First-principles data

## GeC in P6̄m2
DFT-PBEsol results
remark: without LO-TO splitting
highest zone-center phonon frequency: 921 cm-1

## Ti2Au4Ni2B in I4/mmm
SevenNet-l3i5 (machine-learned potential) results
remark: without LO-TO splitting
highest zone-center phonon frequency: 651 cm-1

## InGaNAs in Pmn2₁, -1% biaxial strain in the (001) plane
PET-OMat-S (machine-learned potential) results
remark: without LO-TO splitting
highest zone-center phonon frequency: 537 cm-1

## Cu2Sb-type AlMnGe
DFT-PBEsol results
remark: without LO-TO splitting
highest zone-center phonon frequency: 337 cm-1

## AlAuZr in P6₃/mmc, -3% uniaxial strain along [11-20]
DFT-PBEsol results
remark: without LO-TO splitting
highest zone-center phonon frequency: 345 cm-1

## InSb, +2.4% uniaxial strain along [110]
PET-MAD-S 1.6 (machine-learned potential) results
remark: without LO-TO splitting
highest zone-center phonon frequency: 175 cm-1
experiment: unstrained InSb (zinc blende, F-43m): highest zone-centre phonon 180 cm⁻¹ (Raman spectroscopy)

## AlIrTaLi in F4̄3m, at 8 GPa
DFT-r2SCAN results
remark: without LO-TO splitting
highest zone-center phonon frequency: 479 cm-1

## TiNbCN in R3m
DFT-PBEsol results
remark: without LO-TO splitting
highest zone-center phonon frequency: 668 cm-1

## Mo3S5Te in Cm
r2SCAN+D3(BJ) results
remark: without LO-TO splitting
highest zone-center phonon frequency: 450 cm-1

## HgSrBaSb₂ in Cmc2₁
DFT-r2SCAN results
remark: without LO-TO splitting
highest zone-center phonon frequency: 149 cm-1

## SnCdLi₂Br₆ in R3, +1.5% biaxial strain in the (10-10) plane
DFT-r2SCAN results
remark: without LO-TO splitting
highest zone-center phonon frequency: 222 cm-1

## PtV₆Si in Pm3̄
PET-OMAD-S (machine-learned potential) results
remark: without LO-TO splitting
highest zone-center phonon frequency: 337 cm-1